First-principles data

| Crystal | Space group | System | Method | Remark | Result | measured |
|---|---|---|---|---|---|---|
| CsRbK2Sr4Bi4 | I4mm | (001) in-plane biaxial strain of -1.6% | DFT (r2SCAN) | - | lattice constant a 7.986 Å; lattice constant c 17.68 Å; density 4.368 g/cm³; mean distance to the nearest neighbour 3.475 Å; shortest distance from K to its first shell of neighbours 3.661 Å; longest distance from K to its first shell of neighbours 3.661 Å | - |
| Ca2AgCuS2F2 | P-4m2 | - | AM05 | - | energy of formation -2.1 eV per atom | - |
| Ir2CoPdSi2 | P3m1 | (0001) in-plane biaxial strain of -2% | optB88-vdW | - | calculated band gap 0.0 eV | - |
| La2PAs | P4/mmm | - | MACE-MPA-0 (machine-learned potential) | - | shear modulus (Hill average) 44.65 GPa; Young's modulus (Hill average) 109.1 GPa; elastic constant C11 122.0 GPa; elastic constant C12 50.00 GPa; elastic constant C13 23.86 GPa; elastic constant C33 148.8 GPa | - |
| Ga3Al5PAs7 | Pm | uniaxial strain ε = -1.6% along [001] | DFT-PBEsol | - | volume 22 Å³ per atom | - |
| Ga4Al2N3AsP2 | R3 | (0001) in-plane biaxial strain of +2.4% | hybrid DFT (HSE06) | - | calculated band gap 0.0 eV | - |
| TiSn2NbS8 | P3m1 | - | rVV10 | - | volume 22 Å³ per atom | - |
| Fe2Pt3Ni2 | I4mm | - | PET-OMat-S (machine-learned potential) | - | bulk modulus 98 GPa | - |
| MgInF5 | Immm | - | DFT-PBEsol | - | volume 14 Å³ per atom | - |
| Cu2Sn3GeTe6 | C2/m | - | DFT-PBEsol | - | volume 25 Å³ per atom | - |
| NiAs-type BaO | P63/mmc | - | DFT-PBEsol | - | shear modulus (Hill average) 30.69 GPa; Young's modulus (Hill average) 81.22 GPa; elastic constant C11 116.2 GPa; elastic constant C12 66.80 GPa; elastic constant C13 38.42 GPa | BaO (rock salt, Fm-3m): shear modulus = 36.79 GPa (296 K, adiabatic, Hill average of single-crystal constants, ultrasonic pulse) |
| EuCo4P3 | P4/mmm | (001) in-plane biaxial strain of +1% | SevenNet-l3i5 (machine-learned potential) | - | energy relative to the unstrained cell 1.754 meV/atom; mean in-plane stress, positive in tension 1.998 GPa | - |
| RbRhS2 | R-3m | - | PET-OMat-S (machine-learned potential) | without LO-TO splitting | top optical phonon 308 cm⁻¹ | - |
| Mo3S5Se | R3 | - | rMS-RPBEl | doubtful | hole mass (harmonic mean over directions) 0.605 m_e | - |
| Rb2LaReN4 | I-4 | pressure: 1 GPa | HSE12s | - | calculated smallest direct gap 2.932 eV | - |
| TiSe3 | Cmcm | (010) in-plane biaxial strain of +2.4% | rev-vdW-DF2 | - | volume 22 Å³ per atom | - |
| MnSeO4 | Cmcm | (001) in-plane biaxial strain of -1.5% | hybrid DFT (HSE06) | - | largest spin moment on one atom 4.596 μB | unstrained MnSeO4 (α, NiSO4 type, Cmcm): ordered moment = 4.76 μB (for Mn, 5 K, neutron diffraction) |
| IrPtRh4Ni2Al8 | Imm2 | uniaxial strain ε = -3% along [001] | BLYP | - | density of states within about 0.4 eV of the Fermi level 0.429 states/eV per atom | - |
| 2H-NbS2 | - | - | optPBE-vdW | - | density of states within about 0.2 eV of the Fermi level 0.952 states/eV per atom; shear modulus (Hill average) 20.07 GPa; Young's modulus (Hill average) 52.41 GPa; energy relative to the R3m structure 1.77 meV/atom; Poisson's ratio (Hill average) 0.306 | - |
| CF5NS2 | P-1 | - | sX-LDA | - | calculated band gap 4.4 eV | - |
| TaPd6Zn | P4/mmm | pressure: 9 GPa | DFT (r2SCAN) | - | volume 14 Å³ per atom | - |
| FrRb2Ag3Sb2 | R-3m | - | DFT (r2SCAN) | - | calculated smallest direct gap 1.550 eV | - |
| Sr2TaNO3 | Immm | at 2 GPa | hybrid DFT (HSE06) | doubtful | mean electron mass 0.28 electron masses | - |
| Zr5SSe9 | P3m1 | pressure: 1.5 GPa | HSE06+D3 | - | calculated smallest direct gap 1.598 eV | - |
| orthorhombic BaSi2 | Pnma | - | PET-OMat-S (machine-learned potential) | - | volume 30 Å³ per atom | volume = 29.03 Å³/atom (diffraction) |
| YZrPt2 | P4/mmm | - | AM05 | - | density of states within about 0.2 eV of the Fermi level 0.886 states/eV per atom; mean Fermi velocity 4.284 10⁵ m/s | - |
| Cs2NaMnH6 | P-3m1 | (0001) in-plane biaxial strain of +3% | B1WC | - | net moment 0.2 μB per atom | - |
| KTlZn2As2 | P-3m1 | - | SCAN | - | hole mass (harmonic mean over directions) 0.119 m_e | - |
| Lu3IrO6 | R-3 | in the Sc3IrO6 lattice | DFT (r2SCAN) | - | mean electron mass 2.50 electron masses | - |
| MnAl2Ge | Cmcm | - | DFT (r2SCAN) | - | net moment 0.2 μB per atom | - |
| FePtNi14 | Amm2 | - | DFT-PBEsol | - | lattice constant a 8.093 Å; lattice constant b 4.972 Å; lattice constant c 8.591 Å; density 10.30 g/cm³; mean distance to the nearest neighbour 2.453 Å; shortest distance from Fe to its first shell of neighbours 2.474 Å | - |
| SrCo2Ga5 | Immm | - | PET-OMat-S (machine-learned potential) | - | energy of formation -0.3 eV per atom | - |